DFT results

DFT-PBEsol run on tetragonal RuIr (P4/mmm), neutral iridium-on-ruthenium antisite (Ir_{Ru}), supercell size: 32 atoms, chemical potential limit: Ir-rich finished: E_f = -0.10 eV
WC run on C40 VSi2 finished: average DOS within approximately ±0.4 eV of the Fermi level = 0.461 states/eV per atom
SevenNet-l3i5 (machine-learned potential) run on orthorhombic Hf2TiC3 (010) surface (Immm), 4.5 Å thick film finished: surface energy γ = 1.74 J/m²
DFT-PBE run on orthorhombic PdSeS (100) surface (Pca21), 5.8 Å thick film (remark: doubtful: it includes the strain energy of another functional's geometry) finished: surface energy γ = 0.34 J/m²
DFT-PBEsol run on monoclinic ordered Hf0.25Ti0.75O2 (C2/m) finished: cell volume per atom = 10.9 Å3/atom
revTPSS run on TiSnSe4 (P-3m1), neutral Sn-on-Ti antisite, 24-atom cell finished: average DOS within approximately ±0.4 eV of the Fermi level = 0.241 states/eV per atom
DFT-PBE run on β-Y2Si2O7 (110) surface (C2/m), 5.4 Å thick film finished: E_vac − E_VBM = 6.10 eV
DFT-PBE run on orthorhombic TaW2ReSe8 (Pmm2), vanadium substituting for tungsten (site 1 of 2), 1 of 4 replaced (remark: doubtful: it includes the strain energy of another functional's geometry) finished: substitution energy = -0.62 eV
DFT-PBE run on triclinic Ga2O3 (P-1), neutral vacant oxygen site (Va_{O}) (site 2 of 3), supercell size: 30 atoms, chemical potential limit: Ga-rich finished: E_f = 1.36 eV
DFT (LDA) run on monoclinic ordered GaSe0.5S0.5 (C2/m) finished: cell volume per atom = 22.4 Å3/atom
DFT-PBE run on monoclinic TaNbN (Cm), neutral tantalum self-interstitial (Ta_{i}), 27-atom simulation cell finished: displacement d_max of the most displaced host atom = 0.622 Å
AM05 run on rhombohedral MnO (R-3m), neutral vacant manganese site (Va_{Mn}), 28-atom simulation cell finished: calculated widest gap in the density of states around E_F = 0.590 eV, calculated energy gap between occupied and unoccupied states = 0.000 eV [experimental value: undoped MnO (Fm-3m): band gap = 3.6 eV]
DFT-PBE run on monoclinic ordered WSe1.25S0.75 (Cm), phosphorus substituting for sulfur (P_{S}) (site 1 of 3), 1 of 6 replaced (remark: doubtful: it includes the strain energy of another functional's geometry) finished: substitution energy = 1.65 eV
GFN1-xTB (tight binding) run on SnSi (P63mc) finished: cell volume per atom = 27.5 Å3/atom
WC run on Heusler Ru2TiSn (Fm-3m) finished: Fermi-surface average of v_F = 2.010 10⁵ m/s
DFT-PBE run on trigonal ordered Ta0.5Nb1.5Mo (P-3m1) finished: average DOS within approximately ±0.4 eV of the Fermi level = 0.835 states/eV per atom
DFT-PBEsol run on trigonal ordered Mg0.5Zn0.5Se (P3m1), neutral vacant selenium site (Va_{Se}) (next to 1 Mg and 3 Zn), 36-atom simulation cell, with respect to the elemental phases (remark: doubtful: it includes the strain energy of another functional's geometry) finished: E_f = 4.08 eV
AM05 run on orthorhombic ordered Ta0.5Nb0.5Al3 (Cmmm) finished: average DOS within approximately ±0.4 eV of the Fermi level = 0.170 states/eV per atom
MACE-MPA-0 (machine-learned potential) run on Zr6FeTeS (P-6) finished: bulk modulus = 122 GPa
PET-OMAD-S (machine-learned potential) run on tetragonal ZrHfCN (I-4m2) finished: cell volume per atom = 12.0 Å3/atom
RPBE run on tetragonal ordered PtGe0.5Si0.5 (P4mm), neutral silicon-on-germanium antisite (Si_{Ge}), 32-atom simulation cell, with respect to the elemental phases (remark: doubtful: it includes the strain energy of another functional's geometry) finished: E_f = -0.74 eV
PET-OMat-S (machine-learned potential) run on WMo2 (I4/mmm), (110) surface, 8.9 Å film finished: surface energy γ = 2.93 J/m²
r²SCAN+D4 run on wurtzite HgTe (10-10) surface (P63mc), 12.0 Å thick film finished: calculated minimum vertical band gap = 0.635 eV [experimental value: bulk HgTe (F-43m): band gap = 0 eV (a semimetal, at an unstated temperature)]
PET-OMat-S (machine-learned potential) run on tetragonal GeSi5 (I-4m2) finished: heat of formation = 0.01 eV/atom
DFT (LDA) run on NaNCO (R3m), (11-20) surface, 8.6 Å film finished: E_vac − E_VBM = 6.34 eV
WC run on rock-salt SrO (001) surface (Fm-3m), 15.6 Å thick film finished: calculated minimum vertical band gap = 2.559 eV [experimental value: bulk SrO (NaCl structure, Fm-3m): smallest direct gap = 5.79 eV (2 K, at X)]
DFT-r2SCAN run on FeB-type TiSi (001) surface, 7.4 Å thick film finished: mean NN distance = 2.450 Å, extent of the slab's atomic coordinates along the surface normal = 6.585 Å, min. internuclear distance = 2.358 Å
HSE06@PBE run on ZrO2 (P42/nmc), (100) surface, 3.6 Å film finished: calculated band gap = 5.45 eV [experimental value: bulk ZrO2 (tetragonal, P42/nmc): band gap = 5.8 eV]
DFT (LDA) run on rhombohedral AlB3P2As2 (R3m) finished: bulk modulus = 128 GPa
DFT-PBE run on CuAu-ordered In0.5Ga0.5Sb (P-4m2), neutral indium-on-gallium antisite (In_{Ga}), 32-atom simulation cell finished: average nearest-neighbor outward relaxation at the defect site = 0.133 Å, displacement d_max of the most displaced host atom = 0.133 Å
PBE+D3(BJ) run on orthorhombic Sb2Te3 (Pnma) finished: cell parameter a = 12.50 Å, unit cell dimension b = 4.219 Å, c lattice constant = 12.01 Å, ρ = 6.565 g cm⁻³, mean NN distance = 2.912 Å, mean spacing of neighbouring layers = 6.252 Å [experimental value: Sb2Te3 (tetradymite, R-3m): density = 6.44 g/cm³]
DFT-HSE06 run on tetragonal CuCl (P42/ncm), two-dimensional crystal, number of layers: 4 finished: calculated minimum vertical band gap = 3.755 eV [experimental value: bulk CuCl (F-43m): band gap = 3.35 eV (bulk)]